Calculations on hexagonal close-packed metallic lead with LDA yield a volume of 28.9 Å³ per atom. Experiment gives Pb (P63/mmc) a volume of 29.31 Å³/atom (diffraction).
With PBE, we obtain for trigonal Hf2ZrC2N (P3m1) a lattice constant a of 3.278 Å, a lattice constant c of 8.023 Å, a density of 10.81 g/cm³ and a mean distance to the nearest neighbour of 2.296 Å.
With LAK, we obtain for monoclinic AlBN2 (C2/m) (remark: doubtful: it includes the strain energy of another functional's geometry) a formation energy of -0.95 eV per atom.
Calculations on MoPtSe4 (P-6m2) (at 1.5 GPa) with rev-vdW-DF2 yield a volume of 20.2 Å³ per atom.
Calculations on Si3C5 (P-43m) with PBE yield a calculated smallest direct gap of 1.683 eV.
With PBE, we obtain for D022 niobium trialuminide (at p = 1.5 GPa) a calculated band gap of 0.00 eV. In experiments on NbAl3 (phase not stated) at ambient pressure, the band gap is 0 eV (metallic, no gap).
Calculations on HfZrSi2 (P21/c) with PBEsol yield a lattice constant a of 6.452 Å, a lattice constant b of 6.882 Å, a lattice constant c of 6.453 Å, a density of 7.969 g/cm³, a mean distance to the nearest neighbour of 2.576 Å and a β of the conventional cell of 108.6 °.
With rev-vdW-DF2, we obtain for rhombohedral TlInGeCl3I3 (R3m) (-3% biaxial strain parallel to (0001), zero out-of-plane strain) an energy relative to the unstrained cell of 8.587 meV/atom and a mean in-plane stress, positive in tension of -1.402 GPa.
Calculations on tetragonal Fe9Co5Ni2 (P4/mmm) (-2.4% uniaxial strain parallel to [100]) with PBEsol yield a magnetic moment of 2.13 μB per atom.
Calculations on α-nickel monosulfide with PBEsol yield a volume of 12.7 Å³ per atom. Experiment gives NiS (P63/mmc) a volume of 13.60 Å³/atom (diffraction).
Calculations on trigonal ordered InSe0.75S0.25 (P3m1) with PET-OMAD-S+D3(BJ) (machine-learned potential) yield a lowest optical phonon at the zone centre (negative if imaginary) of 22.14 cm⁻¹.
With LAK, we obtain for trigonal ordered Ga0.5Al0.5As (P3m1) (+2.4% (0001) biaxial strain) a volume of 24.7 Å³ per atom.
With PBE, we obtain for orthorhombic NaZnHCl2 (Pmmm) (at p = 15 GPa) a longest distance from Zn to its first shell of neighbours of 1.609 Å and a change in volume of -20.50 %.
With PBE, we obtain for orthorhombic ordered Si0.5Sn0.5 (Pmma) a lattice constant a of 4.213 Å, a lattice constant b of 4.297 Å, a lattice constant c of 6.123 Å, a density of 4.398 g/cm³, a mean distance to the nearest neighbour of 2.542 Å and a shortest distance from Sn to its first shell of neighbours of 2.625 Å.
Calculations on monoclinic HgMnSSe (Cm) (+3% (001) biaxial strain) with TPSS yield a largest spin moment on one atom of 4.219 μB.
With r2SCAN, we obtain for tetragonal MnCuZnAl (P4mm) a density of states within about 0.2 eV of the Fermi level of 0.373 states/eV per atom, a mean Fermi velocity of 6.091 10⁵ m/s, a spin polarisation near the Fermi level of -4.53 % and a largest spin moment on one atom of 3.058 μB.
With r2SCAN, we obtain for trigonal SrGaAl2Si (P-3m1) (-2% uniaxial strain parallel to [1-100]) a mean transverse strain of 0.686 %.
Calculations on trigonal magnesium germanium nitride (P3m1) (-1.5% uniaxial strain parallel to [0001]) with GW (G0W0 from PBE) yield a calculated band gap of 1.34 eV. Experiment gives MgGeN2 (Pna21) a band gap of 4.28 eV (film, optical transmittance).
Calculations on Ir3Co (Cmmm) with PET-OMat-S (machine-learned potential) yield a volume of 13.7 Å³ per atom.
With PBEsol, we obtain for orthorhombic CdTiH3F3 (Pmmm) a calculated band gap of 0.00 eV.
With PET-OMat-S (machine-learned potential), we obtain for trigonal ordered In0.5Ga0.5N (P3m1) (+2% biaxial strain parallel to (0001), zero out-of-plane strain) (remark: without LO-TO splitting) a highest zone-center phonon of 590 cm⁻¹.
With RPBE, we obtain for Si2GeSn (P3m1) (+2.4% biaxial strain in the (11-20) plane) a calculated band gap of 0.00 eV.
Calculations on rhombohedral Cs2Ni3SnF12 (R-3m) with PBE+U yield a lattice constant a of 7.418 Å and a lattice constant c of 19.05 Å.
Calculations on nickel with PBE yield a lattice constant a of 3.520 Å, a density of 8.942 g/cm³ and a mean distance to the nearest neighbour of 2.489 Å. Measurements on Ni (Fm-3m) find a = 3.52 Å (cubic, 300 K) and a density of 8.9 g/cm³ (cubic, 293 K).